First-principles data

We ran DFT-PBEsol on tetragonal ordered Mo0.5W0.5V4 in No. 85 (2 + 2 superlattice) and found that its volume is 13.5 Å³/atom.

When AlIr (Pm-3m) is measured, the density is 13.709 g/cm³ (X-ray) and a = 2.983 Å (powder). We ran DFT-PBEsol on B2 AlIr in No. 221 and found that its density is 13.62 g/cm³, its mean distance to the nearest neighbour is 2.589 Å, its lattice constant a is 2.989 Å and its mean distance from Ir to its 8 nearest neighbours is 2.589 Å.

When an ultrathin sheet of ZnPbSeTe (two layers, parallel, Se over Zn) is calculated with rVV10 (remark: doubtful), the ionization energy is 5.38 eV.

When triclinic Bi2LuYO8 in No. 2 (2 + 2 superlattice) is calculated with DFT-r2SCAN, the volume is 12.9 Å³/atom.

We ran BEEF-vdW on hexagonal CrMnB4 in No. 191 (2 + 2 superlattice) (remark: doubtful) and found that its volume is 7.6 Å³/atom.

When Pd3Se in Cmcm is calculated with HISS, the calculated band gap is 0.00 eV.

When tetragonal Pt8CeLa in No. 123 (1 + 1 superlattice) is calculated with DFT-r2SCAN, the density is 16.23 g/cm³, the mean distance to the nearest neighbour is 2.656 Å, the lattice constant a is 6.445 Å, the lattice constant c is 4.530 Å, the mean distance from La to its 8 nearest neighbours is 2.988 Å and the mean distance from Ce to its 8 nearest neighbours is 2.970 Å.

We ran r²SCAN+rVV10 on a sheet of GeSb2Se4 and found that its lattice constant a is 3.964 Å, its mean distance to the nearest neighbour is 2.763 Å and its height between the outermost atoms is 10.50 Å.

We ran r²SCAN+SOC on monoclinic ordered AgZn0.5Cd0.5In0.5Ga0.5 in No. 6 (2 + 2 superlattice) (remark: doubtful: the cells may differ in a second way, such as a distortion that only some of them made, so their differences needn't come from the stated change) and found that its density of states within about 0.4 eV of the Fermi level is 0.244 states/eV per atom.

When monoclinic NiPdFe3Co in No. 6 is calculated with DFT-PBEsol, the calculated band gap is 0.00 eV.

We ran DFT-r2SCAN on Sc2ZrO in P63/mmc and found that its density of states within about 0.4 eV of the Fermi level is 0.879 states/eV per atom.

When monoclinic GaAlAgS3Br in No. 8 (1 + 1 superlattice) is calculated with DFT-PBEsol (remark: doubtful), the hole mass (harmonic mean over directions) is 1.016 m_e.